C18H18O5 (C2): calculated and measured properties

Volume
- calculated, r2SCAN+rVV10: 8.79 Å³/atom
- expt.: 9.27 Å³/atom (298 K, diffraction)